{"formula": "KNa3C4N4", "sg": "Pm, no. 6", "xc": "r2SCAN", "formation energy [eV per atom]": -0.29}
{"formula": "Ga2Al3P4As", "sg": "Imm2, no. 44", "case": "at 2 gigapascals", "xc": "HSE06", "calculated Eg^dir [eV]": 2.220}
{"formula": "InAl2P2N", "sg": "Imm2, no. 44", "xc": "r2SCAN", "remark": "without LO-TO splitting", "ω_max(Γ) [cm⁻¹]": 723}
{"formula": "LiSb3O4Cl2", "sg": "Amm2, no. 38", "case": "(100) plane strained biaxially by +3%", "xc": "AM05", "calculated E_gap [eV]": 1.86}
{"formula": "Ca3Ag2Zn", "sg": "Cmmm, no. 65", "xc": "BEEF-vdW", "electronic density of states near the Fermi level (within about 0.2 eV) [states/eV per atom]": 0.873}
{"formula": "α-GeTe", "xc": "HISS+SOC", "calculated Eg^dir [eV]": 1.204}
{"formula": "Rb6H4IBr", "sg": "C2/m, no. 12", "xc": "optB88-vdW", "formation energy [eV per atom]": -0.95}
{"formula": "Hg2Zn3S3Te2", "sg": "R3m", "xc": "r2SCAN+SOC", "remark": "doubtful: it includes the strain energy of another functional's geometry", "formation energy [eV per atom]": -0.50}
{"formula": "Be2Pb2PAs3", "sg": "C2, no. 5", "xc": "MACE-MPA-0 (machine-learned potential)", "elastic-constant Debye temperature TD [K]": 242.1}
{"formula": "Cs2AgRhCl6", "sg": "P-3m1, no. 164", "case": "(10-10) plane strained biaxially by +1%", "xc": "PET-OMAD-S (machine-learned potential)", "mean atomic volume [Å³/atom]": 28.9}
{"formula": "AuGeSiP3", "sg": "Cm, no. 8", "xc": "r2SCAN", "Au-site bond length averaged over the 4 nearest neighbours [angstrom]": 2.415}
{"formula": "Al4TeSeS2", "sg": "R3m, no. 160", "xc": "rVV10", "c13 [GPa]": 12.15, "c33 [GPa]": 37.06, "c44 [GPa]": 7.87, "polycrystalline Poisson's ratio ν (Hill average)": 0.270}
{"formula": "In2Al3P4As", "sg": "Imm2, no. 44", "xc": "r2SCAN", "remark": "doubtful", "CBM effective mass [m_0]": 0.34}
{"formula": "Ta2Ti2VN5", "sg": "P-6m2, no. 187", "xc": "PET-OMat-S (machine-learned potential)", "lowest Γ-point phonon frequency excluding acoustic modes (imaginary reported as negative) [cm⁻¹]": 77.57}
{"formula": "La2PtNiZn4", "sg": "Amm2", "xc": "HSE12", "mean atomic volume [Å³/atom]": 19.7}
{"formula": "PtCu2Al", "sg": "I-4m2", "xc": "EAM (force field)", "c44 [GPa]": 60.90, "polycrystalline Poisson's ratio ν (Hill average)": 0.370, "isotropic aggregate VP [km/s]": 3.999, "polycrystalline shear wave velocity [km/s]": 1.816, "elastic-constant Debye temperature TD [K]": 258.3}
{"formula": "La2ZnTiO6", "sg": "R-3, no. 148", "xc": "RS-DDH", "calculated E_gap [eV]": 5.12, "observed": "La2ZnTiO6 (P21/c): band gap 3.9 eV (powder, diffuse reflectance)"}
{"formula": "Cu2ZnSnS4", "sg": "I-42m", "xc": "PBEsol", "mean atomic volume [Å³/atom]": 19.4, "observed": "Cu2ZnSnS4 (I-4): volume 20.02 Å³/atom (293 K, diffraction)"}
{"formula": "Pb2Sn2Se2TeS", "sg": "Cm", "xc": "LDA", "remark": "doubtful: it includes the strain energy of another functional's geometry", "formation energy [eV per atom]": -0.42}
{"formula": "Ga3Al2P2Sb3", "sg": "R3m, no. 160", "xc": "HSE06", "calculated E_gap [eV]": 0.88}
{"formula": "Mo2Al3", "sg": "C2/m, no. 12", "xc": "r2SCAN", "formation energy [eV per atom]": -0.22}
{"formula": "Ta2W3V4", "sg": "P-3m1, no. 164", "xc": "BEEF-vdW", "mean atomic volume [Å³/atom]": 15.4}
{"formula": "Ti2Ir2NiCuAl2", "sg": "P-4m2", "xc": "HSE06", "formation energy [eV per atom]": -0.83}
{"formula": "CaCuO2", "sg": "P4/mmm, no. 123", "case": "under uniaxial strain of -1.5% in the [110] direction", "xc": "r2SCAN", "mean atomic volume [Å³/atom]": 11.5}
{"formula": "MoN", "sg": "P6_3/mmc, no. 194", "case": "(11-20) plane strained biaxially by -2.4%", "xc": "r2SCAN", "remark": "without LO-TO splitting", "ω_max(Γ) [cm⁻¹]": 649}
{"formula": "HgIn4Sb4S", "sg": "R3m, no. 160", "xc": "PBEsol", "calculated E_gap [eV]": 0.00}
{"formula": "SnHfSi2O8", "sg": "Cmmm", "xc": "r2SCAN", "calculated Eg^dir [eV]": 3.647}
{"formula": "FeB", "sg": "Cmcm, no. 63", "case": "under +4.5% shear between [100] and [001]", "xc": "CHGNet 0.3.0 (machine-learned potential)", "remark": "without LO-TO splitting", "ω_max(Γ) [cm⁻¹]": 639}
{"formula": "Ag2GaBSSe3", "sg": "P1, no. 1", "xc": "LDA", "directionally averaged hole effective mass (harmonic mean) [m_0]": 0.681}
{"formula": "KBiTe2", "sg": "R-3m", "xc": "PET-OMAD-S (machine-learned potential)", "direction-averaged lattice contribution to the thermal conductivity at 300 K [W/m·K]": 1.376, "basal-plane (⊥ c) lattice thermal conductivity at T = 300 K [W/m·K]": 1.515, "κph ∥ c at 300 K [W/m·K]": 1.098, "orientation-averaged phonon thermal conductivity at 300 K for isotopically pure material [W/m·K]": 1.383}
{"formula": "GeSe2O8", "sg": "C2/m, no. 12", "xc": "r2SCAN+D3(BJ)", "volumetric mass density [g/cc]": 3.914, "mean distance to the closest neighbouring atom [angstrom]": 1.673, "lattice constant c [angstrom]": 4.654, "cell angle beta (conventional cell) [°]": 98.75, "average distance between Se and its 4 nearest neighbours [angstrom]": 1.667}
{"formula": "Sc3InN4", "sg": "Pm-3m", "xc": "PBEsol", "mean atomic volume [Å³/atom]": 11.5}